First-principles data

Task: estimate the MACE-MPA-0 (machine-learned potential) result for YScCu2O2Se2 (P4mm).
Answer: E_form -1.92 eV/atom

Q: What does PBEsol+D3(BJ) give for B2PN (I-42d)?
A: The CBM effective mass is 0.33 m_e.

Task: estimate the DD-r2SCANH result for CH7Ga3O (P-1).
Answer: calculated band-gap energy 4.98 eV

Q: What does r2SCAN+D3(BJ) give for C4H5N3O2 (P1)?
A: The unit-cell parameter a is 3.918 angstrom, the b-axis length is 5.652 angstrom, the c is 6.061 angstrom, the crystallographic density Dx is 1.624 g/cc, the mean nearest-neighbour distance is 1.171 angstrom and the min. H–1NN distance is 1.079 angstrom.
When C4H5N3O2 (P1) is measured, a = 3.898, b = 5.723, c = 6.267 Å (single crystal, 104.8 K, single-crystal X-ray diffraction, on the paper's own axes).

Task: estimate the DFT (PBEsol) result for NbVInC (P-3m1).
Answer: wavenumber of the lowest-lying optical phonon at the Brillouin zone centre (negative if imaginary) 68.17 cm^-1

Task: estimate the BLYP result for Ca5Bi2O2 (P4/mmm) (+2.4% biaxial strain in the (001) plane).
Answer: V/N 26.2 Å3/atom

Task: estimate the optB86b-vdW result for IrCoRhAl4 (Amm2).
Answer: average DOS within approximately ±0.2 eV of the Fermi level 0.427 states/eV per atom

Q: What does MACE-MPA-0 (machine-learned potential) give for AgAuSnO2 (C2/c) (at the lattice parameters of AgAuPbO2)?
A: The polycrystalline shear modulus in the Voigt-Reuss-Hill approximation is 8.20 GPa, the isotropic Young's modulus in the Voigt–Reuss–Hill (VRH) scheme is 22.19 GPa, the Poisson's ratio from the Hill-averaged bulk and shear moduli is 0.353, the longitudinal acoustic velocity (polycrystalline average) is 2.103 km/s, the vt (polycrystal) is 1.004 km/s and the ΘD (elastic) is 126.9 K.

Task: estimate the DFT (PBEsol) result for Cu6Ga (R-3m).
Answer: average DOS within approximately ±0.2 eV of the Fermi level 0.308 states/eV per atom, C11 266.4 GPa, C12 123.3 GPa, C13 84.78 GPa, C33 302.3 GPa and C44 35.12 GPa

Task: estimate the LC-ωPBE result for NaAgI6 (P-1) (+1.5% biaxial strain in the (001) plane, other dimensions held) (remark: doubtful: it relaxed to a cell whose proportions differ from the given one's by over 8%).
Answer: calculated band-gap energy 5.46 eV

Task: estimate the rVV10 result for C9H9NO2 (P-1).
Answer: V/N 8.8 Å3/atom
Experiment gives it a volume of 9.22 Å³/atom (150 K, diffraction).

Q: What does r2SCAN+rVV10 give for Ti2Co7 (Fmmm) (remark: doubtful)?
A: The magnetization M is 1.05 μB/atom.